Computed values

- tetragonal WMnFeGa (space group P4<sub>2</sub>22), under 15 GPa pressure: MACE-MPA-0 (machine-learned potential) volume per atom 12 A^3/atom
- tetragonal LaNiO<sub>2</sub> (space group P4/mmm), uniaxially strained by +0.8% along [001]: MACE-MPA-0 (machine-learned potential) volume per atom 13 A^3/atom
- CuIn3Sb2S2 (space group P-4m2): SG4 volume per atom 27 A^3/atom
- ScPdNiGa (space group F-43m): DFT-PBEsol volume per atom 15 A^3/atom
- orthorhombic indium(I) bromide (InBr) (space group Cmcm), -1.5% (010) biaxial strain: DFT-PBEsol volume per atom 29 A^3/atom; vs lab value: unstrained InBr (Cmcm): volume 32.67 Å³/atom (diffraction)
- monoclinic CCl<sub>3</sub>F<sub>3</sub>Si (space group C2/m), uniaxially strained by +1.6% along [100]: SevenNet-l3i5+D3(BJ) (machine-learned potential) volume per atom 22 A^3/atom; vs lab value: unstrained CCl3F3Si (C2/m): volume 21.24 Å³/atom (diffraction)
- tetragonal cobalt distannide (CoSn<sub>2</sub>) (space group I4/mcm): DFT-r2SCAN volume per atom 18 A^3/atom; vs lab value: volume 18.42 Å³/atom (diffraction)
- rhombohedral SrSnZr<sub>2</sub>O<sub>6</sub> (space group R3), under 4 GPa pressure: SevenNet-l3i5 (machine-learned potential) volume per atom 15 A^3/atom
- Zr3TaC2 (space group Pm): DFT-r2SCAN volume per atom 16 A^3/atom
- W2Mo2CrC5 (space group Pm), Amm2 order with 0% unlike pairs: DFT-r2SCAN volume per atom 10 A^3/atom
- C1b MnPtSn: DFT-r2SCAN volume per atom 20 A^3/atom; vs lab value: volume 20.47 Å³/atom (diffraction)
- rhombohedral In<sub>3</sub>Ga<sub>4</sub>Sb<sub>3</sub>As<sub>4</sub> (space group R3m), under 3 GPa pressure: DFT-PBEsol volume per atom 26 A^3/atom
- cubic IrSn (space group Pm-3m): DFT-PBEsol volume per atom 17 A^3/atom; vs lab value: IrSn (P63/mmc): volume 19.05 Å³/atom (diffraction)
- rhombohedral Li<sub>2</sub>SiWO<sub>6</sub> (space group R-3), ordering with R-3 symmetry, 0% of pairs unlike: DFT-PBEsol volume per atom 10 A^3/atom
- orthorhombic Al<sub>2</sub>GaP<sub>2</sub>As (space group Immm), under 10 GPa pressure: GFN1-xTB (tight binding) volume per atom 16 A^3/atom
- monoclinic Ca<sub>3</sub>MgW<sub>4</sub>O<sub>16</sub> (space group C2): DFT-r2SCAN volume per atom 12 A^3/atom